DFT results

## Fe7Ni3 (space group C2/m), +2% uniaxial strain along [001]
hybrid DFT (HSE06) results
calculated bandgap: 0.00 eV

## orthorhombic Lu2Co3NiSi4 (space group No. 72), Ibam order with 25% unlike pairs
r2SCAN+rVV10 results
calculated bandgap: 0.00 eV

## B20 CoGe (space group P213), -2.4% biaxial strain in the (001) plane
DFT (r2SCAN) results
calculated bandgap: 0.00 eV
experiment: unstrained CoGe (P213): band gap = 0 eV (metallic, no gap)

## monoclinic SnGeSe4 (space group No. 12), on the lattice of SnPtSe4
revTPSS results
calculated bandgap: 0.00 eV

## MgIn2SnN4 (space group I-42m), on the lattice of MgIn2GeN4
hybrid DFT (HSE06) results
calculated bandgap: 1.73 eV

## Mo2WPd3AlGe2 (space group Pm)
hybrid DFT (HSE06) results
calculated bandgap: 0.00 eV

## fcc Co, -3% uniaxial strain along [001], other dimensions held
hybrid DFT (HSE06) results
calculated bandgap: 0.00 eV
experiment: unstrained Co (A1, Fm-3m): band gap = 0 eV (metallic, no gap)

## rhombohedral CaBiO3 (space group No. 148)
Hartree-Fock results
calculated bandgap: 7.84 eV

## monoclinic C10H4F3NO2S (space group No. 14), at 2 GPa
DD-r2SCANH results
calculated bandgap: 5.10 eV

## monoclinic Ba5Mg (space group No. 12)
r2SCAN+SOC results
calculated bandgap: 0.00 eV

## rhombohedral Zn4S3Te (space group No. 160), at 6 GPa
PBE0 results
calculated bandgap: 2.01 eV

## CaSc2HfO6 (space group P4/mmm)
DFT (PBEsol) results
calculated bandgap: 1.65 eV

## tetragonal Pb4MnSe2Te3 (space group No. 107), +2.4% biaxial strain in the (001) plane, other dimensions held
hybrid DFT (HSE06) results
remark: not the ground state
calculated bandgap: 0.90 eV

## monoclinic TaPd7 (space group No. 12)
DFT (PBEsol) results
calculated bandgap: 0.00 eV

## monoclinic CdSr2O3 (space group No. 12)
DD-RSH-CAM+SOC results
calculated bandgap: 4.79 eV

## monoclinic Al2Ga2N2PAs (space group No. 6)
hybrid DFT (HSE06) results
calculated bandgap: 0.00 eV

## CaCd5As4 (space group P-3m1), on the lattice of CaMg5As4
MVS results
calculated bandgap: 0.73 eV

## C15 NbCo2 (space group Fd-3m), -1.5% uniaxial strain along [001]
DFT (r2SCAN) results
calculated bandgap: 0.00 eV
experiment: unstrained NbCo2 (MgCu2 type, Fd-3m): band gap = 0 eV (a metal, no gap)

## rhombohedral Fe3S4 (space group No. 166), on the lattice of Bi3S4
rVV10+SOC results
calculated bandgap: 0.00 eV

## monoclinic MgZn2Cl6 (space group No. 12)
CAM-B3LYP results
calculated bandgap: 8.98 eV

## rhombohedral MgAl2PbO6 (space group No. 146)
hybrid DFT (HSE06) results
calculated bandgap: 3.07 eV

## Sr2PtO2F2 (space group I4/mmm)
DFT (r2SCAN) results
calculated bandgap: 0.00 eV

## rhombohedral ZrTi6Sn4 (space group No. 166), +2% biaxial strain in the (0001) plane, other dimensions held
DFT (LDA) results
calculated bandgap: 0.00 eV

## orthorhombic CI4 (space group No. 36)
PBE0 results
calculated bandgap: 3.29 eV